YFe5Al7 in Imm2; r2SCAN, from the Fermi surface; mean free-carrier plasma frequency ω$_{pl}$: 3.05 eV
Co in Fm-3m; r2SCAN, from the Fermi surface; mean free-carrier plasma frequency ω$_{pl}$: 7.99 eV; vs expt.: Co (P63/mmc): plasma energy 3.97 eV (Drude fit by eye to infrared optical constants)